Calculated properties

zircon-type ScPO4 (I4_1/amd, tetragonal) by r2SCAN+D4 → a-axis lattice constant 6.567 Å, cell parameter along the c axis 5.785 Å [experiment: a = 6.574, c = 5.791 Å (diffraction)]
Os2RbO6 beta-pyrochlore by optB88-vdW → a-axis lattice constant 10.181 Å [experiment: a = 10.108 Å (2 K, diffraction)]
In2BP3O12 (P6_3/m, hexagonal) by r²SCAN → a-axis lattice constant 8.213 Å [experiment: a = 8.17, c = 7.737 Å (293 K, diffraction)]
UN (Fm-3m) by AM05 → a-axis lattice constant 4.796 Å [experiment: a = 4.88 Å (face-centred cubic)]
ZrSeS (P3m1) by revPBE+D3 → a-axis lattice constant 3.661 Å, cell parameter along the c axis 5.750 Å
Pb4Ga4GeS12 (P-421c) by optB86b-vdW → a-axis lattice constant 12.750 Å, cell parameter along the c axis 6.077 Å [experiment: a = 12.673, c = 6.128 Å]
CsCl-type AlIr by PBE+D3 → a-axis lattice constant 2.986 Å [experiment: a = 2.987 Å (B2, Ir-rich, nominal 49 at.% Al, powder metallurgy alloy, XRD)]
L21 AlTaNi2 by OFR2 → a-axis lattice constant 5.920 Å [experiment: a = 5.949 Å (Cu2MnAl type)]
SbTeI (C2/m, monoclinic) by PBE0 → a-axis lattice constant 14.693 Å, unit-cell edge length b 4.270 Å, cell parameter along the c axis 9.683 Å, β angle 130.99 degrees [experiment: a = 13.698, b = 4.229, c = 9.191 Å (monoclinic, single crystal, single-crystal XRD, on the paper's own axes)]
uvarovite garnet Cr2Ca3Si3O12 by SCAN → a-axis lattice constant 11.976 Å [experiment: a = 11.999 Å (garnet, 299 K, X-ray diffraction)]
C15 Fe2Gd (Fd-3m, cubic) by LAK → a-axis lattice constant 7.603 Å [experiment: a = 7.43 Å (MgCu2 type, powder, X-ray diffraction)]
SnTi2C MAX phase (P6_3/mmc, hexagonal) by BLYP → a-axis lattice constant 3.227 Å, cell parameter along the c axis 13.947 Å [experiment: a = 3.163, c = 13.679 Å (211 MAX phase)]
A15 AuZr3 by r2SCAN+rVV10 → a-axis lattice constant 5.488 Å [experiment: a = 5.482 Å (A15)]
Sn2P2Se6 (P21/c) by r²SCAN (remark: it relaxed far from the starting structure) → a-axis lattice constant 6.903 Å, unit-cell edge length b 7.836 Å, cell parameter along the c axis 12.058 Å, β angle 124.13 degrees [experiment: a = 6.81, b = 7.679, c = 11.706 Å (diffraction structure determination, on the paper's own axes)]
tetragonal CeC2 (I4/mmm) by GGA-PBEsol → a-axis lattice constant 3.707 Å, cell parameter along the c axis 6.254 Å [experiment: a = 3.87, c = 6.48 Å (C11, CaC2 type)]
CeCoIn5 (P4/mmm) by optB88-vdW → a-axis lattice constant 4.633 Å, cell parameter along the c axis 7.568 Å [experiment: a = 4.613, c = 7.551 Å (time-of-flight neutron powder diffraction)]
ZrCl4 (P2/c, monoclinic) by optB86b-vdW → a-axis lattice constant 6.310 Å, unit-cell edge length b 7.369 Å, cell parameter along the c axis 6.206 Å, β angle 108.86 degrees [experiment: a = 6.361, b = 7.407, c = 6.256 Å (X-ray diffraction, on the paper's own axes)]
SbO2 (Pna2_1, orthorhombic) by RPBE → a-axis lattice constant 5.635 Å, unit-cell edge length b 4.965 Å, cell parameter along the c axis 12.108 Å [experiment: a = 5.434, b = 4.809, c = 11.779 Å (diffraction, on the paper's own axes)]
perovskite Ni3MgC by r2SCAN0 → a-axis lattice constant 3.753 Å [experiment: a = 3.811 Å (cubic antiperovskite)]
MnP-type NiSi (Pnma) by optB86b-vdW → a-axis lattice constant 5.166 Å, unit-cell edge length b 3.353 Å, cell parameter along the c axis 5.586 Å [experiment: a = 5.15, b = 3.35, c = 5.6 Å (powder, X-ray diffraction, on the paper's own axes)]
Li3BO3 (P2_1/c, monoclinic) by revPBE → a-axis lattice constant 3.362 Å, unit-cell edge length b 9.301 Å, cell parameter along the c axis 8.478 Å, β angle 101.79 degrees
Nb3CuO8 (P2_1/c, monoclinic) by GGA-PBE → a-axis lattice constant 7.624 Å, unit-cell edge length b 5.077 Å, cell parameter along the c axis 15.473 Å, β angle 107.07 degrees [experiment: a = 7.536 Å (powder X-ray diffraction, on the paper's own axes)]
rock-salt CeS by MS2 → a-axis lattice constant 5.769 Å [experiment: a = 5.78 Å (NaCl type)]
CsErZnTe3 (Cmcm) by SCAN → a-axis lattice constant 4.369 Å, unit-cell edge length b 17.057 Å, cell parameter along the c axis 11.571 Å [experiment: a = 4.36, b = 16.706, c = 11.534 Å (153 K, diffraction, on the paper's own axes)]
NaCl-type YbS by r2SCAN+D4 → a-axis lattice constant 5.534 Å [experiment: a = 5.695 Å (polycrystal, 300 K, X-ray diffraction)]
cubic HgTe (F-43m, cubic) by r²SCAN → a-axis lattice constant 6.573 Å [experiment: a = 6.453 Å]
AuTeI (P2_1/c, monoclinic) by vdW-DF-cx → a-axis lattice constant 7.062 Å, unit-cell edge length b 7.553 Å, cell parameter along the c axis 7.380 Å, β angle 105.21 degrees [experiment: a = 7.313, b = 7.624, c = 7.255 Å (crystal structure determination, on the paper's own axes)]
marcasite-type RuSb2 (Pnnm) by GGA-PBE → a-axis lattice constant 6.023 Å, unit-cell edge length b 6.748 Å [experiment: a = 5.951, b = 6.674, c = 3.179 Å (X-ray diffraction, on the paper's own axes)]
B2 RhY by HSEsol → a-axis lattice constant 3.377 Å [experiment: a = 3.407 Å (B2 (CsCl type), superlattice lines not detected)]
Cu2Y (Imma, orthorhombic) by optB86b-vdW → a-axis lattice constant 4.256 Å, unit-cell edge length b 6.776 Å, cell parameter along the c axis 7.302 Å [experiment: a = 4.308, b = 6.891, c = 7.303 Å (diffraction, on the paper's own axes)]
ZnGd2BaO5 (Pnma, orthorhombic) by PBE0 → a-axis lattice constant 12.468 Å, unit-cell edge length b 5.763 Å, cell parameter along the c axis 7.169 Å [experiment: a = 12.494, b = 5.774, c = 7.157 Å (powder X-ray Rietveld refinement, on the paper's own axes)]
Cu2ZnSiS4 (Pmn21) by RPBE → a-axis lattice constant 7.471 Å, unit-cell edge length b 6.553 Å, cell parameter along the c axis 6.231 Å [experiment: a = 7.437, b = 6.4, c = 6.139 Å (296 K, diffraction, on the paper's own axes)]